Simulation summary

At the r²SCAN level, Ca6Si2ON (Fm-3m) shows an average volume per atom of 21.2 Å³/atom. According to r²SCAN, Cu3Mn3Se8 (R-3m) has an average volume per atom of 20.0 Å³/atom. According to r²SCAN, Co3Ni (P4/mmm) has an average volume per atom of 10.7 Å³/atom. According to r²SCAN, CuPdPtSe4 (Imma) has an average volume per atom of 20.5 Å³/atom. According to r²SCAN+rVV10, RbZn2NpCl8 (R-3) has an average volume per atom of 27.0 Å³/atom. At the r²SCAN+rVV10 level, Tl3PrY2Se6 (C2/m) shows an average volume per atom of 29.3 Å³/atom. At the r²SCAN+rVV10 level, CoSI (C2/m) shows an average volume per atom of 21.8 Å³/atom. According to r²SCAN, Ta4NbRu3 (P4/mmm) has an average volume per atom of 16.1 Å³/atom. According to r²SCAN, Zr3Pd2Pt (P21/m) has an average volume per atom of 19.0 Å³/atom. According to r²SCAN+rVV10, K3ScP2 (Ibam) has an average volume per atom of 31.2 Å³/atom. In experiments on NdNiO3 (Pnma), the volume is 11.04 Å³/atom (diffraction). At the r²SCAN+U level, NdNiO3 (Pnma) shows an average volume per atom of 11.2 Å³/atom. At the r²SCAN+U level, La4MgMo2O12 (P-1) shows an average volume per atom of 13.6 Å³/atom.